Volume: theory against experiment

Cs2W3O9(TeO3) (P63): calculated: optB86b-vdW 16.1 Å³/atom; revPBE+D3 16.62 Å³/atom; HSE06+D3 15.72 Å³/atom; DFT (PBE) 17.06 Å³/atom; HSE06 hybrid DFT 16.51 Å³/atom; r2SCAN+D3 15.99 Å³/atom; DFT (PBEsol) 16 Å³/atom; PBE0 16.48 Å³/atom | measured: 16.03 Å³/atom (296 K, diffraction)
Ba3Fe2O5Br2 (I213): calculated: r2SCAN+rVV10 21.06 Å³/atom; r2SCAN+U 21.44 Å³/atom; r2SCAN+U+rVV10 21.13 Å³/atom | measured: 20.86 Å³/atom (diffraction)
2-MnP4 (P-1): calculated: vdW-DF3-opt2 14.51 Å³/atom; PBE+D3 14.14 Å³/atom; r2SCAN+D3 14.27 Å³/atom; PBE0 14.25 Å³/atom; DFT (PBEsol) 14.17 Å³/atom; DFT-LDA 13.91 Å³/atom; HSE06 hybrid DFT 14.26 Å³/atom; MS2 14.49 Å³/atom | measured: 14.61 Å³/atom (diffraction)
C10H8ClCuN2S (P-1): calculated: r2SCAN+rVV10 10.83 Å³/atom | measured: 11.48 Å³/atom (298 K, diffraction)